Crystal; Symmetry; Case; Method; Volume [Å³ per atom]; experiment
zinc-blende InAs; F-43m, #216; under uniaxial strain of -1% in the [001] direction; PET-OMAD-S (machine-learned potential); 28.2; unstrained InAs (F-43m): volume 27.79 Å³/atom (diffraction)
Ba1 O4 Ru1 Sr1; I4mm, #107; -; PBE; 14.8; -